Ta₅W₄Al (P4/mmm)
functional: EAM (force field)
incompressibility: 202 GPa

Cd₃SbCl₃ (Pm3̄m)
functional: optB88-vdW
calculated band gap: 0.00 eV

V4Al (Fmmm)
functional: PET-OMat-S (machine-learned potential)
lowest optical-branch frequency at the BZ center (negative for an imaginary mode): 74.15 1/cm

CdIn₂SnAs₃P (Cc)
functional: SOGGA11
remark: doubtful: it includes the strain energy of another functional's geometry
energy per atom referenced to the Cm-ordered phase with 67% unlike pairs: 14.71 meV atom⁻¹

Sc4PAsBi2 (P2/m)
functional: r2SCAN+rVV10
remark: doubtful: it includes the strain energy of another functional's geometry
formation energy from the elements: -1.23 eV atom⁻¹

Sb₂InSn (P4/mmm)
functional: PBEsol+D3(BJ)-ATM+SOC
calculated band gap: 0.00 eV

TiCrIrZn (F4̄3m), -3% [001] uniaxial strain, lateral dimensions fixed
functional: PBEsol
average nearest-neighbor distance: 2.590 Å
d_min(Zn–first shell): 2.590 Å
largest Zn–ligand distance in the first coordination shell: 2.590 Å

Ga₅NP₂As₂ (R3m), cell parameters taken from Al₅NP₂As₂
functional: r2SCAN
D(E) averaged from about 0.2 eV below to about 0.2 eV above EF: 0.049 states/eV per atom

CuNbO₃ (P2₁/c), under biaxial strain of +0.8% in the (100) plane
functional: MACE-MPA-0 (machine-learned potential)
cell volume per atom: 11.7 Å3/atom
experiment: unstrained CuNbO3 (C2/m): volume 13.54 Å³/atom (diffraction)

In₂PbFeCl₆ (R3̄)
functional: PBEsol
remark: doubtful
D(E) averaged from about 0.2 eV below to about 0.2 eV above EF: 0.763 states/eV per atom

Na₆CdSn₂ (C2/m), under biaxial strain of -3% in the (100) plane
functional: r2SCAN
a-axis length: 10.41 Å
unit-cell parameter b: 5.292 Å
unit cell dimension c: 9.074 Å
D_calc: 3.257 g/cc
average nearest-neighbor distance: 3.002 Å
d_min(Na–first shell): 3.101 Å

TiLiAu (I4mm), cell parameters taken from TiPdAu
functional: mTASK
D(E) averaged from about 0.2 eV below to about 0.2 eV above EF: 0.496 states/eV per atom
⟨vF⟩: 3.794 10⁵ m/s
electron spin polarization in an energy window around EF: 27.19 %
largest atomic spin magnetic moment: 1.069 Bohr magnetons

LiZrCoPb (P4/nmm)
functional: r2SCAN+rVV10
cell volume per atom: 16.7 Å3/atom

Ag₁₀Au₂In₃Ga (Pmmm)
functional: MACE-MPA-0 (machine-learned potential)
Hill shear modulus: 18.05 GPa
VRH-averaged elastic modulus E: 50.23 GPa
polycrystalline Poisson's ratio ν (Hill average): 0.392
speed of sound (longitudinal, polycrystalline): 3.104 km s⁻¹
polycrystalline transverse sound velocity: 1.311 km s⁻¹
Debye temperature from elastic constants: 166.4 K

tantalum dioxide (TaO₂) (I4₁/a)
functional: HSE06
lowest optical-branch frequency at the BZ center (negative for an imaginary mode): 57.07 1/cm

C12H4I4Se2S4 (P-1)
functional: rVV10
calculated band gap: 0.00 eV

SnSiC₃ (R3m)
functional: rMS-RPBEl
D(E) averaged from about 0.2 eV below to about 0.2 eV above EF: 0.129 states/eV per atom

La2V2B3 (C2/m)
functional: r2SCAN
cell volume per atom: 18.4 Å3/atom

CuH (P63mc), -1.2% biaxial strain in the (0001) plane
functional: TPSS
calculated lowest direct band-gap energy E_dir: 1.560 eV

Zr4N3 (R3m), +1.6% biaxial strain in the (0001) plane
functional: r2SCAN
a-axis length: 3.289 Å
unit cell dimension c: 31.75 Å
D_calc: 6.816 g/cc
average nearest-neighbor distance: 2.286 Å
d_min(Zr–first shell): 2.246 Å
largest Zr–ligand distance in the first coordination shell: 2.358 Å

full-Heusler MnCo₂Ge, under biaxial strain of -1.6% in the (001) plane
functional: BLYP
D(E) averaged from about 0.2 eV below to about 0.2 eV above EF: 0.355 states/eV per atom
⟨vF⟩: 4.821 10⁵ m/s
electron spin polarization in an energy window around EF: 82.80 %
largest atomic spin magnetic moment: 3.021 Bohr magnetons
total energy per atom referenced to zero strain: 3.720 meV atom⁻¹
mean in-plane stress σ∥ (positive = tensile): -3.150 GPa
experiment: unstrained MnCo2Ge (Fm-3m): ordered moment 3.25 μB (for Mn, XMCD)

La₉Co₂Sn₃ (P3̄m1)
functional: PBEsol
formation energy from the elements: -0.47 eV atom⁻¹

K₂LiScBr₆ (I4/m)
functional: HSE06
calculated band gap: 4.47 eV

PdNiCuSn (Pmmm), shear strain of +2.4% between the [001] and [010] directions
functional: PBEsol
remark: without LO-TO splitting
highest Γ-point phonon frequency: 232 1/cm

InAl₃SbAs₃ (Pmm2)
functional: GW (G₀W₀@HSE06)
calculated lowest direct band-gap energy E_dir: 1.789 eV

V4TiC5 (R-3m), at 6 GPa
functional: r2SCAN
D(E) averaged from about 0.2 eV below to about 0.2 eV above EF: 0.389 states/eV per atom

Al6N5As (R3), +1% biaxial strain in the (0001) plane
functional: HSE06
calculated lowest direct band-gap energy E_dir: 3.108 eV
directional harmonic mean hole mass ⟨1/mh*⟩⁻¹: 0.856 mₑ
total energy per atom referenced to zero strain: 2.792 meV atom⁻¹
mean in-plane stress σ∥ (positive = tensile): 3.761 GPa

cubic hafnium(IV) nitride, under biaxial strain of +3% in the (110) plane
functional: GW (G₀W₀@PBEsol)
calculated lowest direct band-gap energy E_dir: 1.641 eV
experiment: unstrained Hf3N4 (I-43d): band gap 1.8 eV (at an unstated temperature, by x-ray absorption and emission)

Ta5Nb5Mn2 (Pmm2), Pmm2 order with 52% unlike pairs
functional: r2SCAN
formation energy from the elements: 0.06 eV atom⁻¹

ZnMnAsO (P4/nmm), collinear uudd ordering
functional: r2SCAN
magnetic moment: 0.00 Bohr magnetons per atom

Ag₃Au₃O₄ (R3̄m)
functional: r2SCAN
a-axis length: 6.566 Å
unit cell dimension c: 13.32 Å
D_calc: 9.798 g/cc
average nearest-neighbor distance: 2.024 Å
d_min(Ag–first shell): 2.027 Å
largest Ag–ligand distance in the first coordination shell: 2.027 Å

PtS2F2 (C2/m), at 4.5 GPa
functional: optB88-vdW
cell volume per atom: 16.8 Å3/atom